Calculated properties

ZnCuS₂ (Pmc2₁, no. 26), -1.5% uniaxial deformation along [100] / PBE / density of states within about 0.2 eV of the Fermi level 0.646 states/eV per atom / energy relative to the unstrained cell 0.831 meV/atom / uniaxial stress, positive in tension -0.963 GPa
hcp Co (P63/mmc) / PBE / density of states within about 0.2 eV of the Fermi level 0.900 states/eV per atom / spin polarisation near the Fermi level -65.77 % / largest spin moment on one atom 1.636 μB; vs measured: ordered moment = 1.72 μB (for Co, 0 K, neutron diffraction)
L10 NiCo (P4/mmm) / WC+SOC / density of states within about 0.2 eV of the Fermi level 1.117 states/eV per atom / mean Fermi velocity 3.028 10⁵ m/s / largest spin moment on one atom 1.682 μB; vs measured: NiCo (alloy, Fm-3m): ordered moment = 1.8 μB (for Co, neutron diffuse scattering)
tetragonal Mo2B (I4/mcm), +2% biaxial strain in the (001) plane / r2SCAN / density of states within about 0.2 eV of the Fermi level 0.709 states/eV per atom / energy relative to the unstrained cell 15.31 meV/atom / mean in-plane stress, positive in tension 9.625 GPa
ReMoSe₄ (P6̄m2, no. 187), at 2 GPa / PBE / density of states within about 0.2 eV of the Fermi level 0.504 states/eV per atom
NbHf (R3̄m, no. 166), in the TiNb lattice / LDA / density of states within about 0.2 eV of the Fermi level 1.301 states/eV per atom / mean Fermi velocity 5.414 10⁵ m/s
NbO₂ (I4₁/amd, no. 141) / PBEsol / density of states within about 0.2 eV of the Fermi level 0.246 states/eV per atom
CuPt (P3m1, no. 156), +1.5% (0001) biaxial strain / LDA / density of states within about 0.2 eV of the Fermi level 0.576 states/eV per atom / energy relative to the unstrained cell 7.811 meV/atom / mean in-plane stress, positive in tension 6.110 GPa
SnCuO2 (Imma) / rev-vdW-DF2 / density of states within about 0.2 eV of the Fermi level 0.455 states/eV per atom / spin polarisation near the Fermi level 12.63 % / largest spin moment on one atom 0.194 μB
NbTi₂N₃ (P3̄m1, no. 164), +1.2% (0001) biaxial strain / rSCAN / density of states within about 0.2 eV of the Fermi level 0.474 states/eV per atom
VFeBa₂O₆ (Pmm2, no. 25), -0.8% uniaxial deformation along [100] / PBEsol / density of states within about 0.2 eV of the Fermi level 0.274 states/eV per atom / spin polarisation near the Fermi level -39.44 % / largest spin moment on one atom 3.182 μB / energy relative to the unstrained cell 0.463 meV/atom / uniaxial stress, positive in tension -1.556 GPa
AlTi (P6̄m2, no. 187) / PBEsol / density of states within about 0.2 eV of the Fermi level 1.214 states/eV per atom / mean Fermi velocity 3.001 10⁵ m/s
InNb₂C MAX phase / optB86b-vdW / density of states within about 0.2 eV of the Fermi level 0.459 states/eV per atom
PtBi (Pm-3m) / SCAN / density of states within about 0.2 eV of the Fermi level 0.432 states/eV per atom / energy relative to the P63/mmc structure 394.6 meV/atom
Mn2PtNi5 (Cmmm) / PBE / density of states within about 0.2 eV of the Fermi level 0.992 states/eV per atom / spin polarisation near the Fermi level 11.78 % / largest spin moment on one atom 3.126 μB
AlFeCo₂ (Cmmm, no. 65) / PBEsol (remark: doubtful) / density of states within about 0.2 eV of the Fermi level 0.370 states/eV per atom / spin polarisation near the Fermi level 14.81 %